Calculations on Mg₅Te₄S (#82) with HSE06 yield a calculated minimum direct band gap of 3.30 eV and a calculated band gap with SOC of 3.05 eV.
With HSE06, we obtain for perovskite RbUO₃ a calculated minimum direct band gap of 3.76 eV.
With HSE06, we obtain for Sb₃AsTe₆ (#11) a calculated minimum direct band gap of 0.47 eV and a calculated band gap with SOC of 0.28 eV.
Calculations on tungsten molybdenum fluoride (WMo₇F₄₈) (#71) with HSE06+D3 yield a calculated minimum direct band gap of 6.13 eV, a mass density of 2.91 g/cc and a decomposition energy (negative if stable) of 22 meV atom⁻¹.
With HSE06, we obtain for GeTa₂O₆ (#62) a calculated minimum direct band gap of 3.45 eV.
Calculations on Y3Mo(PO4)4 (P1) with HSE06 yield a calculated minimum direct band gap of 4.09 eV.
With HSE06, we obtain for M'-HoTaO₄ (remark: 4f levels left out) a calculated minimum direct band gap of 6.13 eV.
Calculations on ZnNiC₈O₈N₁₂H₂₀Cl₄ (#2) (spin-restricted) with HSE06+D3 yield a calculated minimum direct band gap of 3.73 eV and a mass density of 2.02 g/cc.
Calculations on Tl₂SnAs₂O₆ (#166) with HSE06 yield a calculated minimum direct band gap of 3.44 eV.
With HSE06, we obtain for mercury indium sulfide (HgIn₂S₄) (#227) a calculated minimum direct band gap of 1.78 eV. Measurements on it find a smallest direct gap of 1.75 eV (optical reflection).
Calculations on barium manganese titanium oxide (Ba₂MnTiO₆) (#166) with HSE06 yield a calculated minimum direct band gap of 3.11 eV.
With HSE06, we obtain for rhombohedral As₂Te₃ a calculated minimum direct band gap of 0.41 eV. As measured, As2Te3 (C2/m) has a band gap of 1.0 eV (298 K).
With HSEsol, we obtain for MgCd3Te4 (P-43m) a calculated minimum direct band gap of 1.92 eV, a calculated band gap with SOC of 1.62 eV, a mass density of 5.36 g/cc and a decomposition energy (negative if stable) of 2 meV atom⁻¹.
With HSE06, we obtain for Ni₇GeC₃₂O₃₂ (#146) a calculated minimum direct band gap of 3.56 eV.
With HSE06, we obtain for Cu₂HgGeTe₂Se₂ (#5) a calculated minimum direct band gap of 0.42 eV.
With HSE06, we obtain for Pb₂TeO₅ (#15) a calculated minimum direct band gap of 3.68 eV and a calculated band gap with SOC of 3.25 eV.
With HSE06, we obtain for kesterite Cu₂BeSnS₄ a calculated minimum direct band gap of 1.77 eV and a calculated band gap with SOC of 1.77 eV.
With HSE06+D3, we obtain for potassium tin antimonide (KSnSb) (#186) a calculated minimum direct band gap of 1.05 eV, a calculated band gap with SOC of 0.69 eV, a mass density of 4.53 g/cc and a decomposition energy (negative if stable) of -31 meV atom⁻¹. In the lab, it shows an optical gap of 0.54 eV (from a Tauc plot for an indirect gap, at an unstated temperature, by diffuse reflectance).
With HSE06, we obtain for hafnium zirconium nitride (HfZr₂N₄) (#63) a calculated minimum direct band gap of 0.97 eV.
Calculations on Cd4Te6O13Cl6 (P-1) with HSE06 yield a calculated minimum direct band gap of 4.73 eV.
Calculations on CdAlAsSe (#29) with HSE06 yield a calculated minimum direct band gap of 2.06 eV.
Calculations on potassium gallium germanide (KGaGe) (#194) with r²SCAN yield a calculated minimum direct band gap of 0.62 eV.
Calculations on MgGa₂SiN₄ (#121) with HSE06 yield a calculated minimum direct band gap of 4.38 eV, a calculated band gap with SOC of 4.20 eV, a mass density of 4.71 g/cc and a decomposition energy (negative if stable) of 30 meV atom⁻¹.
Calculations on zinc beryllium sulfide (Zn₄BeS₅) (#119) with HSE06 yield a calculated minimum direct band gap of 3.67 eV, a mass density of 3.81 g/cc and a decomposition energy (negative if stable) of 27 meV atom⁻¹.